Simulation summary

We ran r2SCAN on IrO3 in R-3c and found that its formation energy per atom is -0.6 eV per atom. We ran r2SCAN on ZrTi2N3 in Immm and found that its volume per atom is 10 A^3/atom. When KMo3Se3 in P63/m is calculated with r2SCAN, the mass per unit volume is 5.71 g/cc, the signed distance to the hull of all other phases (positive above) is -113 meV per atom and the cohesive energy is 4.46 eV per atom. We ran HSE06 on LaSnF7 in P21/c and found that its theoretical bandgap is 7.8 eV. When rock-salt LuTe is calculated with r2SCAN, the shear modulus G is 21.5 GPa and the elastic modulus (E) is 59 GPa. We ran r2SCAN on a (11-23) slab of Zr2MnFe3 in R-3m and found that its surface energy is 2.3 J m⁻². When a (111) slab of MoCoAs in Pnma is calculated with r2SCAN, the work function Φ is 4.3 eV. We ran r2SCAN+rVV10 on Tl2SnSe5 in I4/mcm and found that its formation energy per atom is -0.3 eV per atom. We ran HSE06 on K2CaBr4 in Pbam and found that its theoretical bandgap is 5.5 eV. When SrAl2As2O7 in R-3 is calculated with r2SCAN, the formation energy per atom is -2.5 eV per atom. We ran HSE06 on CuGa2AsS2 in I-4m2 and found that its theoretical minimum direct energy gap is 1.20 eV. When UTaC2 in R-3m is calculated with r2SCAN, the shear modulus G is 153 GPa and the elastic modulus (E) is 375 GPa. When Mg2Cr3TiS8 in R-3m is calculated with r2SCAN+DMFT at 600 K, the percentage of magnetic-ion-derived states at the poorer edge of the DMFT gap E_g, reported as 0 if E_g is zero or set by a wide band is 45 %. We ran r2SCAN+rVV10 on GaAl3Sb4 in P-43m and found that its mass per unit volume is 4.56 g/cc, its signed distance to the hull of all other phases (positive above) is 2 meV per atom and its cohesive energy is 3.41 eV per atom. When LiCl (NaCl structure, Fm-3m) is measured, the Young's modulus is 47.97 GPa (polycrystal, 298 K, Voigt-Reuss-Hill average of single-crystal constants, from single-crystal elastic constants). When LiCl (rock salt, Fm-3m) is measured, the shear modulus is 19.26 GPa (295 K, Hill average of measured single-crystal constants, ultrasonic pulse). We ran r2SCAN+rVV10 on wurtzite LiCl and found that its shear modulus G is 9 GPa and its elastic modulus (E) is 24 GPa. When Nb5Te4 in I4/m is calculated with r2SCAN, the K_0 is 82 GPa. We ran r2SCAN on Ti2Ge in I4/mcm and found that its formation energy per atom is -0.6 eV per atom. Measurements on Na4SnO4 (P-1) find a volume of 15.05 Å³/atom (293 K, diffraction). When Na4SnO4 in P-1 is calculated with the RPA on the volume (on PBEsol's orbitals), the RPA equilibrium volume is 14.99 A^3/atom. We ran HSE06 on PdSnS in P213 and found that its net magnetic moment μ is 0.0 Bohr magnetons per atom. Experiment gives AgGaTe2 (I-42d) a volume of 29.51 Å³/atom (diffraction). When chalcopyrite AgGaTe2 is calculated with r2SCAN, at 300 K with vibrations, the equilibrium volume at 300 K (r2SCAN + phonons) is 30.99 A^3/atom. We ran r2SCAN on a (21-30) slab of CoZn3 in P63/mmc and found that its work function Φ is 4.4 eV. When Zn3Mo2O9 (P21/m) is measured, the volume is 14.68 Å³/atom (diffraction). When Zn3Mo2O9 in Cmcm (no spin) is calculated with r2SCAN, the volume per atom is 15 A^3/atom. Measurements on HfCo (Pm-3m) find a volume of 15.84 Å³/atom (diffraction). When B2 HfCo in Pm-3m is calculated with r2SCAN, the volume per atom is 16 A^3/atom. When Eu3Ga5 in Cmcm is calculated with r2SCAN, the formation energy per atom is -0.6 eV per atom.